Computed values

W2TiMoS8 in Pmm2, neutral S vacancy (next to 2 Ti and 1 W), 24-atom cell by rev-vdW-DF2 (remark: doubtful: the average over energy may be far from the value at the Fermi level itself, and can even change the other way) -> density of states within about 0.4 eV of the Fermi level 0.180 states/eV per atom
Co5NiS8 in No. 119, neutral Ni antisite on the S site (Ni_S) (next to 3 Co and 1 Ni), 28-atom supercell by PBEsol -> density of states within about 0.4 eV of the Fermi level 0.771 states/eV per atom
La3Y2ScTe6 in C2/m, neutral Te-on-Y antisite, 36-atom cell by HSE06 -> density of states within about 0.4 eV of the Fermi level 0.464 states/eV per atom
N7Ti4Zr3 in No. 166, vanadium-for-Zr substitution (site 2 of 2), with 16.7% vanadium by PBEsol -> density of states within about 0.4 eV of the Fermi level 0.410 states/eV per atom
Nb6NiAu in Pm-3, neutral Au vacancy, 32-atom cell by vdW-DF-cx -> density of states within about 0.4 eV of the Fermi level 1.175 states/eV per atom
Mg6In8Ga in R-3 by HSE12 -> density of states within about 0.4 eV of the Fermi level 0.340 states/eV per atom
CoNiPdPt in No. 119, neutral Ni antisite on the Pt site (Ni_Pt), 32-atom supercell by r²SCAN -> density of states within about 0.4 eV of the Fermi level 0.956 states/eV per atom, spin polarisation near the Fermi level -67.54 %, net spin moment of the cell 29.64 μB, largest spin moment on one atom 2.135 μB
dicobalt boride (Co2B) in No. 140 by OFR2 -> density of states within about 0.4 eV of the Fermi level 0.897 states/eV per atom, spin polarisation near the Fermi level -51.94 %, largest spin moment on one atom 1.169 μB [experimental value: ordered moment = 0.8 μB (tetragonal CuAl2-type, for Co)]